Computed values

PbAs2O6 (P-31m), on the lattice of HgAs2O6 by DFT-PBEsol -> bulk elastic modulus 179 GPa
L12 Pd3Ti (Pm-3m) by DFT (r2SCAN) -> bulk elastic modulus 199 GPa
monoclinic GeMg2N4Si (Pc) by PET-MAD-S 1.6+D3(BJ) (machine-learned potential) -> bulk elastic modulus 169 GPa
orthorhombic iron diselenide by PET-MAD-S 1.6 (machine-learned potential) -> bulk elastic modulus 117 GPa [observed: bulk modulus = 114.1 GPa (marcasite, single crystal, 298 K, third-order Birch-Murnaghan fit, K0' fixed at 4.6, single-crystal X-ray diffraction)]
In3P2As (I-4m2) by DFT-PBEsol -> bulk elastic modulus 63 GPa
rhombohedral CdPb4SeTe4 (R3m) by GFN1-xTB (tight binding) -> bulk elastic modulus 74 GPa
tetragonal Mg3S2Se (I-4m2) by PET-MAD-S 1.6 (machine-learned potential) -> bulk elastic modulus 54 GPa
CdZnSc4O8 (F-43m) by DFT-PBEsol -> bulk elastic modulus 157 GPa
orthorhombic manganese zinc oxide (MnZnO2) (Pmc2_1) by rigid-ion Morse (force field) -> bulk elastic modulus 113 GPa
Sc6BSnSi (P-6) by PET-OMat-S (machine-learned potential) -> bulk elastic modulus 78 GPa
trigonal barium calcium sulfide (BaCa2S3) (P-3m1) by DFT-PBEsol -> bulk elastic modulus 55 GPa
rhombohedral lanthanum scandium aluminum oxide (La2ScAlO6) (R-3) by MACE-MPA-0 (machine-learned potential) -> bulk elastic modulus 174 GPa
LuInN2 (P3m1) by DFT (LDA) -> bulk elastic modulus 133 GPa
CsCl-type CoFe by DFT (r2SCAN) -> bulk elastic modulus 197 GPa [observed: bulk modulus = 188 GPa (300 K)]
orthorhombic strontium hydride (Pnma), on the lattice of BaH2 by DFT-PBEsol -> bulk elastic modulus 15 GPa [observed: SrH2 (P63/mmc): bulk modulus = 42.4 GPa (extrapolated to zero pressure from above about 7 GPa, at room temperature, by x-ray diffraction under compression, on a powder)]
tetragonal intermetallic ThNi4Al8 (I4/mmm) by PET-OMat-S (machine-learned potential) -> bulk elastic modulus 121 GPa
rhombohedral C2SiTi (R3m) by DFT-PBEsol -> bulk elastic modulus 189 GPa
orthorhombic zirconium niobium nitride (Zr4NbN5) (Immm) by PET-OMat-S (machine-learned potential) -> bulk elastic modulus 249 GPa
orthorhombic intermetallic FeCoPtNi (Pmmm) by PET-OMat-S (machine-learned potential) -> bulk elastic modulus 178 GPa
Ge2Si3C3Sn2 (R3m) by SevenNet-0 (machine-learned potential) -> bulk elastic modulus 90 GPa
cubic niobium nitride (Fm-3m) by DFT-PBEsol -> bulk elastic modulus 335 GPa [observed: bulk modulus = 292 GPa (single crystal, from measured single-crystal elastic constants)]
ZrTi2NbSi8 (Pm) by PET-OMAD-S (machine-learned potential) -> bulk elastic modulus 136 GPa
tetragonal ClIIn2 (P4/mmm) by DFT (r2SCAN) -> bulk elastic modulus 17 GPa
WZ gallium arsenide by Tersoff (force field) -> bulk elastic modulus 74 GPa [observed: GaAs (zincblende, F-43m): bulk modulus = 75.5 GPa (300 K)]
hexagonal cadmium selenide (P6_3/mmc) by DFT-PBEsol -> bulk elastic modulus 70 GPa [observed: CdSe (wurtzite, P63mc): bulk modulus = 53 GPa]
orthorhombic yttrium oxide (Pbcn), on the lattice of In2O3 by DFT-PBEsol -> bulk elastic modulus 244 GPa [observed: unstrained Y2O3 (Ia-3): bulk modulus = 146 GPa (powder, equation of state)]
cubic intermetallic ZrPd5 (F-43m) by PET-OMat-S (machine-learned potential) -> bulk elastic modulus 159 GPa
defect chalcopyrite cadmium thiogallate by PBE+D3 -> bulk elastic modulus 42 GPa
cubic intermetallic TaCo3 (Pm-3m), on the lattice of TaRu3 by MACE-MPA-0 (machine-learned potential) -> bulk elastic modulus 66 GPa
tetragonal barium lithium selenide (BaLi2Se2) (I4/mmm) by DFT (LDA) -> bulk elastic modulus 45 GPa
monoclinic MoS2Se2W (Pm) by PBE+D3(BJ) -> bulk elastic modulus 61 GPa
rhombohedral Ga4SSe2Te (R3m) by DFT (LDA) -> bulk elastic modulus 35 GPa